Formula; Symmetry; Case; observed; Functional; Remark; Result
Na4Zn2CS2; P4/mmm; -; -; GGA-PBEsol; -; calculated energy gap 0.00 eV
Mg2CdZnO4; P4/mmm; +3% biaxial strain in the (001) plane; -; GGA-PBEsol; -; out-of-plane strain ε⊥ for the (001) orientation -2.458 %
fcc silver; -; -; bulk modulus 103 GPa (isotropic); GGA-PBEsol; -; B0 120 GPa
CoNiRh4S8; F-43m; -; -; MACE-MPA-0 (machine-learned potential); -; lowest optical phonon frequency at Γ (imaginary shown as negative) 84.27 1/cm
CsKF2; P4/mmm; -; -; HSE06@PBE; -; calculated energy gap 7.06 eV
10H-SiC; P3m1; -3.6% uniaxial strain along [0001]; unstrained SiC (P3m1): volume 10.34 Å³/atom (diffraction); EDIP (force field); -; V/N 10.2 Å^3/atom
La2Cl3Br3; Pm; +5.4% shear strain between [010] and [001]; -; PBE0; -; calculated energy gap 5.63 eV
SnSi5C6; P3m1; -2.4% biaxial strain in the (0001) plane; -; HSE06@PBE; -; calculated energy gap 1.46 eV
Ga4PAs3; R3m; -; -; PET-OMAD-S (machine-learned potential); -; V/N 22.0 Å^3/atom
HfZrCN; P21/m; -; -; GGA-PBEsol; -; "density ρ 10.19 g cm⁻³; nearest-neighbor distance averaged over all atoms 2.278 Å"
WMoTe4; P-6m2; -; -; WC; -; effective mass of electrons 0.40 m_e
InGa3Se4; P3m1; -; -; GW (G₀W₀@PBE); -; calculated lowest direct bandgap 1.347 eV
BiSbSeTe2; R3m; -; -; TASK; -; effective mass of electrons 0.13 m_e
CsKNi2F6; P4/mmm; -; -; PBE+U; -; total magnetic moment per atom 0.00 μB per atom
Al2AsSb; P-4m2; -1% biaxial strain in the (001) plane; -; MACE-MPA-0 (machine-learned potential); -; lowest optical phonon frequency at Γ (imaginary shown as negative) 81.53 1/cm
RuCoSnAl; P4mm; +1% biaxial strain in the (001) plane; -; GGA-PBE; -; V/N 14.6 Å^3/atom
ZnSiN2 (zinc silicon nitride); R3m; at 5 GPa; -; r²SCAN; -; V/N 10.2 Å^3/atom
PdCrO2; C2/m; -; PdCrO2 (delafossite, R-3m): ordered moment 2.2 μB (single crystal, for Cr, 2 K, single-crystal neutron diffraction); WC; -; "density of states within about 0.4 eV of the Fermi energy 0.289 states/eV per atom; maximum local spin moment 2.254 Bohr magnetons"
GeSc2Te4; R-3m; -; -; rVV10; -; V/N 30.1 Å^3/atom
KYAu2Al2; Cm; -; -; PET-OMat-S (machine-learned potential); -; enthalpy of formation -0.36 eV/atom
MnNi4; I4/mmm; -; Ni0.8Mn0.2 (alloy): ordered moment 0.98 μB (for Mn, 96 K, in 20 kOe field, neutron diffuse scattering); GGA-PBEsol; -; "density of states within about 0.2 eV of the Fermi energy 1.532 states/eV per atom; spin polarization near the Fermi level -48.67 %; maximum local spin moment 2.976 Bohr magnetons"
γ-tellurium dioxide; P212121; +2% biaxial strain in the (100) plane, other dimensions held; -; GGA-PBE; -; "reciprocal of the direction-averaged inverse hole effective mass 3.485 m_e; E_strained − E_unstrained 1.103 meV per atom; mean in-plane normal stress in the tension-positive convention 0.763 GPa"
antifluorite dirhodium phosphide; -; -; a = 5.51 Å (fluorite type), density 9.13 g/cm³ (cubic); GGA-PBE; -; "unit-cell edge length a 5.543 Å; density ρ 9.235 g cm⁻³; nearest-neighbor distance averaged over all atoms 2.400 Å"
B1 lanthanum monosulfide; -; -; -; GGA-PBEsol; -; "density of states within about 0.2 eV of the Fermi energy 0.541 states/eV per atom; Fermi-surface average of vF 7.319 10⁵ m/s"
TaN (tantalum nitride); P63/mmc; -; "a = 3.048, c = 4.918 Å (diffraction); TaN (phase not stated): density 14.4 g/cm³"; GGA-PBEsol; -; "density ρ 15.47 g cm⁻³; nearest-neighbor distance averaged over all atoms 2.198 Å; unit-cell edge length a 2.945 Å; c lattice constant 5.572 Å; Ta-site bond length averaged over the 6 nearest neighbours 2.198 Å"
NaBiHf2O6; R3; -; -; MACE-MPA-0 (machine-learned potential); -; B0 120 GPa
CdMnAsCl; P3m1; on the lattice of CdZnAsCl; -; PBE+D3(BJ); -; calculated energy gap 0.00 eV
B2NP; Pmm2; -; -; HSE06@PBE; -; calculated lowest direct bandgap 2.323 eV
cubic hafnium oxide; -; -; volume 11.15 Å³/atom (diffraction); r²SCAN; -; V/N 10.6 Å^3/atom
YSc2GaN4; I4/mmm; -; -; PET-OMat-S (machine-learned potential); -; lowest optical phonon frequency at Γ (imaginary shown as negative) -166.1 1/cm
Sc2Al2C2Sn; R3m; -; -; DFT-LDA; doubtful: it includes the strain energy of another functional's geometry; enthalpy of formation 0.03 eV/atom
CaB6 (calcium hexaboride); Pm-3m; -2.25% uniaxial strain along [001], other dimensions held; -; r²SCAN; -; "E_strained − E_unstrained 7.485 meV per atom; stress along the uniaxial loading direction (positive for tension) -10.56 GPa"